Calculated properties

formula & symmetry & case & theory & computed energy gap [eV] & measured \\
\hline
tetragonal CdBeSe$_2$ & I$\bar{4}$2d, tetragonal & on the lattice of MgBeSe2 & rSCAN & 2.48 & - \\
monoclinic K$_2$SnHfSe$_4$ & P2/m, monoclinic & +1.12% shear strain between [100] and [010] & HISS+SOC & 0.73 & - \\
triclinic Zn$_3$CdSb$_8$ & P1, triclinic & - & HSE06 & 1.16 & - \\
cubic Ba$_2$ZnCd & Fm$\bar{3}$m, cubic & - & HSE06 & 0.00 & - \\
Al3In2P4Sb & P1 & - & evGW0@r2SCAN & 2.13 & - \\
tetragonal PbTiO3 & P4mm & -1% uniaxial strain along [100] & HSE06 & 3.06 & - \\
Ca4SeSF4 & C2/m & - & HISS & 4.65 & - \\
tetragonal CaHfPt$_2$Al & I$\bar{4}$m2, tetragonal & - & rev-vdW-DF2 & 0.00 & - \\
rhombohedral Cs$_2$PbS$_2$O$_8$ & R$\bar{3}$m, rhombohedral & - & GW (G0W0 from r2SCAN) & 6.41 & - \\
monoclinic Cu$_2$Al$_2$SeTe$_3$ & C2, monoclinic & - & MS2 & 1.34 & - \\
TlAlPAs & R3m & - & sX-LDA & 0.33 & - \\
orthorhombic BaYAgSe$_3$ & Cmcm, orthorhombic & - & DD-RSH-CAM & 2.56 & - \\
monoclinic Cu$_2$CdSnSSe$_3$ & Cm, monoclinic & +3% uniaxial strain along [010], other dimensions held & r2SCAN+rVV10 & 0.00 & - \\
orthorhombic Ga$_2$AlP$_2$N & Imm2, orthorhombic & - & r2SCAN & 0.91 & - \\
orthorhombic CrNiIrPt & Pmmm, orthorhombic & - & PBEsol+SOC & 0.00 & - \\
hexagonal Zr$_4$SiC$_2$P & P$\bar{6}$m2, hexagonal & - & r2SCAN & 0.00 & - \\
tetragonal Ba$_3$CaTe$_4$ & P4/mmm, tetragonal & - & DD-RSH-CAM & 2.66 & - \\
tetragonal Mg$_3$Zn$_2$In & P4/mmm, tetragonal & - & PBEsol & 0.00 & - \\
rhombohedral Cs$_2$TeN$_2$ & R$\bar{3}$m, rhombohedral & - & MS-PBEl & 1.53 & - \\
orthorhombic CoPtCu & Imm2, orthorhombic & - & LDA & 0.00 & - \\
monoclinic MgZnCd$_2$Te$_4$ & Cm, monoclinic & - & HSE06 & 1.96 & - \\
LaPdSb & F-43m & - & LDA & 0.40 & - \\
CdI2-type GeI$_2$ & - & +1.5% biaxial strain in the (0001) plane, other dimensions held & mBJ & 2.43 & unstrained GeI2 (P-3m1): band gap = 2.59 eV (optical measurement) \\
Hf3WC4 & Pm-3m & - & WC & 0.00 & - \\